Ge2Y2S5 (space group P-3m1), on the lattice of Ge2Bi2S5 / HSE / theoretical minimum direct band gap: 1.465 eV
ordered ScIn0.5Ga0.5O3 (space group P-3m1, trigonal), at 1.5 GPa / GGA-PBEsol / theoretical minimum direct band gap: 2.218 eV
w-BN (space group P63mc), +2.4% uniaxial strain along [1-100], other dimensions held / HSE / theoretical minimum direct band gap: 9.400 eV; vs expt.: BN (hexagonal (h-BN), P63/mmc): smallest direct gap 6.45 eV (film, doped, 300 K, photocurrent excitation spectroscopy)
BeZnSe2 (space group Pna21, orthorhombic), at 3 GPa / B1WC / theoretical minimum direct band gap: 3.753 eV